{"formula": "CaYAlO4", "sg": "I4mm", "xc": "r2SCAN+U ΔSCF, scaled to measurement", "estimated lowest 4f→5d absorption energy of Ce³⁺ [eV]": 3.23}
{"formula": "N8Si5Sr2", "sg": "Pmn21, orthorhombic", "xc": "PBEsol ΔSCF, scaled to measurement", "estimated lowest 4f→5d absorption energy of Ce³⁺ [eV]": 2.89}
{"formula": "F2GdKO", "sg": "Pnma, orthorhombic", "xc": "r2SCAN+U ΔSCF, scaled to measurement", "estimated lowest 4f→5d absorption energy of Ce³⁺ [eV]": 2.85}
{"formula": "AlCa2Cl4P", "sg": "P-3m1, trigonal", "case": "site: Ca1", "xc": "r2SCAN+U ΔSCF, scaled to measurement", "estimated lowest 4f→5d absorption energy of Ce³⁺ [eV]": 2.05}